Calculated properties

compound  space group  case  method  cell volume per atom [Å³/atom]  observed
VCo3Be2  P-3m1  -  DFT (r2SCAN)  10  -
β-ZnP2  No. 14  -  LAK  20  ZnP2 (P41212): volume = 19.99 Å³/atom (diffraction)
ScAs3S6  No. 143  -  r2SCAN+rVV10  25  -
Cr5Co11Ga8  P-42m  -  DFT (r2SCAN)  12  -
MnNi6Be3Si2  P4/nmm  -  revTPSS  10  -
thallium molybdenum oxide (Tl2MoO6)  No. 2  -  DFT (r2SCAN)  13  -
B2O3  No. 9  -  DFT (r2SCAN)  7  B2O3 (P3121): volume = 9.05 Å³/atom (diffraction)
MnZrN2  P3m1  -  DFT (r2SCAN)  12  -
FeSnAs  P21  -  r2SCAN+rVV10  19  -
barium nickel telluride (BaNiTe3)  No. 221  -  DFT (r2SCAN)  29  -
zirconium sulfide (Zr2S5)  No. 12  -  r2SCAN+rVV10  23  -
cobalt gold oxide (Co3AuO6)  No. 12  -  r2SCAN+U  10  -
SiB2CS2  No. 160  -  r2SCAN+rVV10  13  -
HfCr4 intermetallic  No. 129  -  r2SCAN+rVV10  15  -
zinc beryllium telluride (ZnBe4Te5)  No. 119  -  r2SCAN+rVV10  23  -
pyrite-type PtP2  -  -  r2SCAN+rVV10  16  volume = 15.40 Å³/atom (diffraction)
copper nickel oxide (Cu3NiO5)  No. 2  -  r2SCAN+U  11  -
Fe2O5As  No. 12  -  r2SCAN+U  12  -
CuMg2NiO4  I4/mcm  -  r2SCAN+U  9  -
indium carbide (In5C3)  No. 28  -  DFT (r2SCAN)  20  -
silver copper iron selenide (AgCuFe2Se4)  No. 82  -  HSEsol  22  -
lanthanum gallium telluride (LaGaTe3)  No. 123  -  r2SCAN+rVV10  30  -
YTa2Co9 intermetallic  No. 166  spin polarization neglected  DFT (r2SCAN)  12  -
zinc molybdenum oxide (ZnMo2O7)  No. 1  -  DFT (r2SCAN)  13  -
Lu2Cr7N9  P-3m1  -  hybrid DFT (HSE06)  10  -
Zn2OTe  No. 1  -  r2SCAN+rVV10  20  -
cobalt gallium boride (Co2GaB)  No. 187  -  DFT (r2SCAN)  10  -
Si6B7P7H36  No. 146  -  DFT (r2SCAN)  44  -
ScNi4Si3  Cmcm  -  DFT (r2SCAN)  12  -
lanthanum magnesium titanium oxide (La4MgTi3O12)  No. 2  -  r2SCAN+U  12  -
SrGa2GeN4  Cmc21  -  DFT (r2SCAN)  13  -
GeMoSe5  No. 4  -  r2SCAN+rVV10  26  -